{"compound": "CuSn3Sr", "space_group": "I4mm, No. 107", "method": "vdW-DF-C09", "ΔE_f [eV atom⁻¹]": -0.4}
{"compound": "AuLuSSe", "space_group": "R-3m, No. 166", "method": "LDA", "ΔE_f [eV atom⁻¹]": -1.1}
{"compound": "Mg6O8Sn", "space_group": "Fm-3m, No. 225", "method": "GGA-PBEsol", "ΔE_f [eV atom⁻¹]": -2.5}
{"compound": "I5In4Rb", "space_group": "I4/m, No. 87", "method": "r²SCAN", "ΔE_f [eV atom⁻¹]": -0.9}
{"compound": "AlCuGaHf", "space_group": "Pmmm, No. 47", "method": "r²SCAN", "ΔE_f [eV atom⁻¹]": -0.4}
{"compound": "As4BePbSnZn", "space_group": "I-4, No. 82", "method": "LDA", "remark": "doubtful: it includes the strain energy of another functional's geometry", "ΔE_f [eV atom⁻¹]": -0.1}
{"compound": "IrTi3Zr2", "space_group": "R-3m, No. 166", "method": "SevenNet-0 (machine-learned potential)", "ΔE_f [eV atom⁻¹]": -0.4}
{"compound": "Heusler AlNbRu2", "method": "GGA-PBEsol", "ΔE_f [eV atom⁻¹]": -0.6}
{"compound": "BaCdCuAs2", "space_group": "I-4m2", "method": "OFR2", "ΔE_f [eV atom⁻¹]": -0.6}
{"compound": "RbTlIn2Cl4", "space_group": "P2/m", "method": "SCAN", "remark": "doubtful: it includes the strain energy of another functional's geometry", "ΔE_f [eV atom⁻¹]": -1.3}
{"compound": "Mg5Se2STe2", "space_group": "Cm", "method": "r²SCAN", "ΔE_f [eV atom⁻¹]": -1.3}
{"compound": "Al4GaN2Sb3", "space_group": "I-4m2, No. 119", "method": "r2SCAN+SOC", "ΔE_f [eV atom⁻¹]": -0.2}
{"compound": "Cs4Na4PoTe3", "space_group": "I4mm", "method": "SCAN+rVV10", "remark": "doubtful: it includes the strain energy of another functional's geometry", "ΔE_f [eV atom⁻¹]": -1.1}
{"compound": "PtRh2W3", "space_group": "P3m1, No. 156", "method": "SevenNet-l3i5 (machine-learned potential)", "ΔE_f [eV atom⁻¹]": -0.1}
{"compound": "Se5Sn3Te", "space_group": "P3m1, No. 156", "method": "LDA", "remark": "doubtful: it includes the strain energy of another functional's geometry", "ΔE_f [eV atom⁻¹]": -0.3}
{"compound": "Al3Pt2", "space_group": "P-3m1, No. 164", "method": "MACE-MPA-0 (machine-learned potential)", "ΔE_f [eV atom⁻¹]": -1.0, "measured": "formation enthalpy -475 kJ/mol (quoted from the de Boer and Pretorius compilations)"}